{"formula": "BaFe(AsO4)2", "sg": "No. 12", "xc": "r2SCAN+U", "E_form [eV per atom]": -1.8}
{"formula": "Cu3VTe2S2", "sg": "No. 35", "xc": "DFT (r2SCAN)", "E_form [eV per atom]": -0.5}
{"formula": "CeVO3", "sg": "No. 14", "xc": "r2SCAN+U", "E_form [eV per atom]": -3.3}
{"formula": "α-Sr3(PO4)2", "xc": "DFT (r2SCAN)", "E_form [eV per atom]": -3.2, "experimental value": "formation enthalpy = -3.287 eV/atom (298 K)"}
{"formula": "LuU4O4S5", "sg": "I4/mmm", "xc": "DFT (r2SCAN)", "E_form [eV per atom]": -2.8}
{"formula": "Ag3BiSe4", "sg": "No. 12", "xc": "DFT (r2SCAN)", "E_form [eV per atom]": -0.2}
{"formula": "Zn2ScSbO6", "sg": "No. 146", "xc": "DFT (r2SCAN)", "E_form [eV per atom]": -2.2}
{"formula": "Rh2O3(III)-type In2O3", "xc": "DFT (r2SCAN)", "E_form [eV per atom]": -1.8, "experimental value": "In2O3 (Ia-3): formation enthalpy = -907.1 kJ/mol (298 K)"}
{"formula": "NaYSe2", "sg": "No. 166", "xc": "r2SCAN+rVV10", "E_form [eV per atom]": -2.0}
{"formula": "BaAl2O4", "sg": "Ama2", "xc": "DFT (r2SCAN)", "E_form [eV per atom]": -3.3, "experimental value": "BaAl2O4 (P63): formation enthalpy = -2324 kJ/mol (298 K, Kubaschewski's thermochemical tables)"}
{"formula": "RbCdCl3", "sg": "No. 62", "xc": "r2SCAN+rVV10", "E_form [eV per atom]": -1.8, "experimental value": "formation enthalpy = -856.3 kJ/mol (by solution calorimetry)"}
{"formula": "FeTiTaO6", "sg": "No. 102", "xc": "r2SCAN+U", "E_form [eV per atom]": -2.8}
{"formula": "KTbGeS4", "sg": "P21", "xc": "r2SCAN+rVV10", "E_form [eV per atom]": -1.5}
{"formula": "Ni2NbBO6", "sg": "Pnma", "xc": "r2SCAN+U", "E_form [eV per atom]": -2.3}
{"formula": "CaBi2F12", "sg": "P-1", "xc": "r2SCAN+rVV10", "E_form [eV per atom]": -2.5}
{"formula": "MgTa2O6", "sg": "No. 60", "xc": "DFT (r2SCAN)", "E_form [eV per atom]": -3.1}
{"formula": "Bi4GeS7", "sg": "No. 164", "xc": "r2SCAN+rVV10", "E_form [eV per atom]": -0.4}
{"formula": "UCo", "sg": "No. 199", "xc": "DFT (r2SCAN)", "E_form [eV per atom]": -0.1}
{"formula": "KMgBr2Cl", "sg": "No. 11", "xc": "r2SCAN+rVV10", "E_form [eV per atom]": -1.9}
{"formula": "Yb3Ge5", "sg": "No. 189", "xc": "DFT (r2SCAN)", "E_form [eV per atom]": -0.7}
{"formula": "Mo3Te4Se2", "sg": "P-6m2", "xc": "r2SCAN+rVV10", "E_form [eV per atom]": -0.4}
{"formula": "Bi4MgS7", "sg": "No. 8", "xc": "r2SCAN+rVV10", "E_form [eV per atom]": -0.6}
{"formula": "LiGaO2", "sg": "Pna21", "xc": "DFT (r2SCAN)", "E_form [eV per atom]": -2.2}
{"formula": "Cs3In2Cl9", "sg": "No. 167", "xc": "r2SCAN+rVV10", "E_form [eV per atom]": -1.9}
{"formula": "FeZrCl6", "sg": "No. 15", "xc": "r2SCAN+U+rVV10", "E_form [eV per atom]": -1.8}
{"formula": "Pr4C2Cl5", "sg": "No. 71", "xc": "DFT (r2SCAN)", "E_form [eV per atom]": -1.9}
{"formula": "WMo2S6", "sg": "No. 187", "xc": "r2SCAN+rVV10", "E_form [eV per atom]": -1.0}
{"formula": "BaZn3V2O8(OH)2", "sg": "No. 166", "xc": "DFT (r2SCAN)", "E_form [eV per atom]": -2.2}
{"formula": "CoVO3", "sg": "No. 2", "xc": "r2SCAN+U", "E_form [eV per atom]": -2.0}
{"formula": "ordered Ba1.5Sr0.5NF", "sg": "No. 8", "xc": "DFT (r2SCAN)", "E_form [eV per atom]": -2.0}
{"formula": "Mg3Nb2O8", "sg": "C2/m", "xc": "DFT (r2SCAN)", "E_form [eV per atom]": -3.0}
{"formula": "KPrTe4", "sg": "No. 125", "xc": "r2SCAN+rVV10", "E_form [eV per atom]": -1.1}